[DFT-PBE] ordered LiTa0.5Nb0.5O3 [R-3, #148], +3.6% biaxial strain in the (0001) plane: lattice constant a = 5.398 Å, lattice constant c = 13.53 Å, density = 5.601 g/cm³, mean distance to the nearest neighbour = 2.033 Å, shortest distance from O to its first shell of neighbours = 2.008 Å, longest distance from O to its first shell of neighbours = 2.133 Å
[DFT-PBEsol] B1 silicon carbide: lattice constant a = 4.037 Å, density = 4.048 g/cm³, mean distance to the nearest neighbour = 2.018 Å [measured: SiC (phase not stated): density 3.21 g/cm³ (300 K)]
[DFT-PBEsol] white tin (tin), -0.5% biaxial strain in the (110) plane: lattice constant a = 5.822 Å, lattice constant c = 3.151 Å, density = 7.382 g/cm³, mean distance to the nearest neighbour = 3.016 Å, shortest distance from Sn to its first shell of neighbours = 3.016 Å, longest distance from Sn to its first shell of neighbours = 3.151 Å [measured: unstrained Sn (A5, I41/amd): density 7.3 g/cm³ (298 K); unstrained Sn (β (tetragonal), I41/amd): a = 5.832, c = 3.182 Å]
[DFT-PBE] NbMnP [Pnma, #62]: lattice constant a = 6.167 Å, lattice constant b = 3.575 Å, lattice constant c = 7.150 Å, density = 7.534 g/cm³, mean distance to the nearest neighbour = 2.393 Å, shortest distance from Mn to its first shell of neighbours = 2.293 Å [measured: a = 6.166, b = 3.533, c = 7.22 Å (orthorhombic Pnma, 9 K, Pnma setting, diffraction, on the paper's own axes)]
[DFT-PBEsol] In2Ga5N7 [I-4m2, #119]: lattice constant a = 3.267 Å, lattice constant c = 32.66 Å, density = 6.444 g/cm³, mean distance to the nearest neighbour = 1.984 Å, shortest distance from Ga to its first shell of neighbours = 1.957 Å, longest distance from Ga to its first shell of neighbours = 1.965 Å
[PBE+U] Ca3VRhO6 [R-3c, #167]: lattice constant a = 9.287 Å, lattice constant c = 10.79 Å
[DFT-PBE] α′-Ag3In: lattice constant a = 4.236 Å, density = 9.576 g/cm³, mean distance to the nearest neighbour = 2.995 Å, shortest distance from Ag to its first shell of neighbours = 2.995 Å, longest distance from Ag to its first shell of neighbours = 2.995 Å [measured: a = 4.144 Å (diffraction)]
[DFT-r2SCAN] AgIn [C2/m, #12], -2.4% biaxial strain in the (001) plane: lattice constant a = 4.987 Å, lattice constant b = 3.479 Å, lattice constant c = 4.971 Å, density = 9.092 g/cm³, mean distance to the nearest neighbour = 2.877 Å, shortest distance from Ag to its first shell of neighbours = 2.877 Å
[DFT-PBE] Ga4PAs3 [R3m], -1.5% uniaxial strain along [0001]: lattice constant a = 4.032 Å, lattice constant c = 38.80 Å, density = 4.875 g/cm³, mean distance to the nearest neighbour = 2.437 Å, shortest distance from As to its first shell of neighbours = 2.462 Å, longest distance from As to its first shell of neighbours = 2.468 Å
[DFT-PBE] Ga2AlN3 [Cc, #9], -2% biaxial strain in the (001) plane: lattice constant a = 5.400 Å, lattice constant b = 9.352 Å, lattice constant c = 5.537 Å, density = 5.236 g/cm³, mean distance to the nearest neighbour = 1.899 Å, shortest distance from Al to its first shell of neighbours = 1.875 Å
[DFT-PBEsol] Ni3Cu3Sn2 [Pm, #6], +0.75% uniaxial strain along [001]: lattice constant a = 5.270 Å, lattice constant b = 4.239 Å, lattice constant c = 5.361 Å, density = 9.591 g/cm³, mean distance to the nearest neighbour = 2.542 Å, shortest distance from Ni to its first shell of neighbours = 2.534 Å
[DFT-PBE] Sc3P2 [P4/m], -1.5% biaxial strain in the (001) plane: lattice constant a = 9.957 Å, lattice constant c = 3.805 Å, density = 3.466 g/cm³, mean distance to the nearest neighbour = 2.597 Å, shortest distance from Sc to its first shell of neighbours = 2.540 Å, longest distance from Sc to its first shell of neighbours = 3.031 Å
[DFT-PBEsol] Fe2ZrSi2 [I4/mmm], +2.4% biaxial strain in the (001) plane: lattice constant a = 3.899 Å, lattice constant c = 9.090 Å, density = 6.228 g/cm³, mean distance to the nearest neighbour = 2.384 Å, shortest distance from Fe to its first shell of neighbours = 2.232 Å, longest distance from Fe to its first shell of neighbours = 2.232 Å
[DFT-PBEsol] HfMoCN [P3m1, #156], -3% biaxial strain in the (0001) plane: lattice constant a = 2.883 Å, lattice constant c = 5.800 Å, density = 11.95 g/cm³, mean distance to the nearest neighbour = 2.167 Å, shortest distance from Mo to its first shell of neighbours = 2.125 Å, longest distance from Mo to its first shell of neighbours = 2.146 Å
[DFT-PBE] BaSrRu2O6 [P4/mmm], -4.5% biaxial strain in the (001) plane: lattice constant a = 3.830 Å, lattice constant c = 8.468 Å, density = 6.992 g/cm³, mean distance to the nearest neighbour = 2.114 Å, shortest distance from O to its first shell of neighbours = 1.915 Å, longest distance from O to its first shell of neighbours = 2.145 Å
[DFT-PBEsol] Nb4CN3 [P-3m1, #164]: lattice constant a = 3.062 Å, lattice constant c = 10.64 Å, density = 8.182 g/cm³, mean distance to the nearest neighbour = 2.181 Å
[DFT-PBE] Ga2AlPAs2 [P3m1, #156], -2.4% uniaxial strain along [0001]: lattice constant a = 4.023 Å, lattice constant c = 9.565 Å, density = 4.301 g/cm³, mean distance to the nearest neighbour = 2.416 Å, shortest distance from As to its first shell of neighbours = 2.450 Å, longest distance from As to its first shell of neighbours = 2.458 Å
[PBE+U] BaNiGaF7 [C2/c, #15]: lattice constant a = 9.413 Å, lattice constant b = 9.422 Å, lattice constant c = 7.614 Å, β of the conventional cell = 124.6 °
[DFT-PBEsol] ordered Hf0.5Zr0.5N [P4mm, #99], +2% biaxial strain in the (001) plane: lattice constant a = 3.256 Å, lattice constant c = 13.50 Å, density = 10.36 g/cm³, mean distance to the nearest neighbour = 2.238 Å, shortest distance from Zr to its first shell of neighbours = 2.268 Å, longest distance from Zr to its first shell of neighbours = 2.303 Å
[PBE+D3(BJ)] InBNSb [Cm, #8], at 1.5 GPa: lattice constant a = 4.428 Å, lattice constant b = 5.598 Å, lattice constant c = 5.966 Å, density = 6.239 g/cm³, mean distance to the nearest neighbour = 1.793 Å, shortest distance from In to its first shell of neighbours = 2.271 Å
[DFT-PBE] RePC [Pmm2]: lattice constant a = 2.827 Å, lattice constant b = 4.932 Å, lattice constant c = 5.510 Å, density = 9.908 g/cm³, mean distance to the nearest neighbour = 1.827 Å
[DFT-PBEsol] ceria (CeO2) [Fm-3m], +1% biaxial strain in the (111) plane: lattice constant a = 5.414 Å, density = 7.205 g/cm³, mean distance to the nearest neighbour = 2.315 Å, shortest distance from Ce to its first shell of neighbours = 2.315 Å, longest distance from Ce to its first shell of neighbours = 2.354 Å, strain normal to the (111) plane = -1.095 % [measured: unstrained CeO2 (Fm-3m): density 7.22 g/cm³; unstrained CeO2 (fluorite, Fm-3m): a = 5.412 Å (powder, calcined at 900 °C, XRD)]
[DFT-PBE] Pb6SeTe5 [C2/m]: lattice constant a = 23.88 Å, lattice constant b = 4.601 Å, lattice constant c = 7.961 Å, density = 7.889 g/cm³, mean distance to the nearest neighbour = 3.219 Å, β of the conventional cell = 109.4 °
[DFT-r2SCAN] SnSTe [R3m, #160]: lattice constant a = 3.624 Å, lattice constant c = 22.12 Å, density = 5.512 g/cm³, mean distance to the nearest neighbour = 2.814 Å
[DFT-PBE] HfSnSiGeO8 [Cm, #8]: lattice constant a = 10.53 Å, lattice constant b = 3.856 Å, lattice constant c = 7.585 Å, density = 6.075 g/cm³, mean distance to the nearest neighbour = 1.880 Å, β of the conventional cell = 111.1 °
[PBE+U] Sr3InMnO6 [C2/c]: lattice constant a = 9.214 Å, lattice constant b = 9.820 Å, lattice constant c = 7.033 Å, β of the conventional cell = 92.10 °
[PBE+D3(BJ)] BiSbSe3 [R3m, #160], R3m order with 33% unlike pairs: lattice constant a = 4.084 Å, lattice constant c = 28.19 Å, density = 6.945 g/cm³, mean distance to the nearest neighbour = 2.865 Å
[DFT-PBE] MgSnZn2O4 [P-42m, #111], -0.8% uniaxial strain along [001]: lattice constant a = 4.873 Å, lattice constant c = 4.713 Å, density = 5.011 g/cm³, mean distance to the nearest neighbour = 2.057 Å, shortest distance from Mg to its first shell of neighbours = 2.022 Å, longest distance from Mg to its first shell of neighbours = 2.022 Å
[DFT-PBEsol] barium triselenide [P-421m, #113]: lattice constant a = 7.221 Å, lattice constant c = 4.134 Å, density = 5.766 g/cm³, mean distance to the nearest neighbour = 2.630 Å, shortest distance from Ba to its first shell of neighbours = 3.319 Å, longest distance from Ba to its first shell of neighbours = 4.134 Å [measured: a = 7.287, c = 4.252 Å (single crystal, single-crystal X-ray diffraction), density 5.52 g/cm³ (BaS3 type, X-ray powder diffraction)]
[DFT-PBEsol] ordered Ge0.125Si0.875 [Amm2, #38]: lattice constant a = 3.872 Å, lattice constant b = 7.734 Å, lattice constant c = 10.92 Å, density = 2.734 g/cm³, mean distance to the nearest neighbour = 2.359 Å, shortest distance from Si to its first shell of neighbours = 2.349 Å
[DFT-PBE] Co2Ni2CuPd [P3m1, #156], -2% uniaxial strain along [0001]: lattice constant a = 2.590 Å, lattice constant c = 24.47 Å, density = 9.464 g/cm³, mean distance to the nearest neighbour = 2.469 Å, shortest distance from Cu to its first shell of neighbours = 2.517 Å, longest distance from Cu to its first shell of neighbours = 2.590 Å
[r2SCAN+D3(BJ)] TaWS2Te2 [Cm], +1% uniaxial strain along [010]: lattice constant a = 13.03 Å, lattice constant b = 3.468 Å, lattice constant c = 5.947 Å, density = 8.552 g/cm³, mean distance to the nearest neighbour = 2.531 Å, shortest distance from W to its first shell of neighbours = 2.422 Å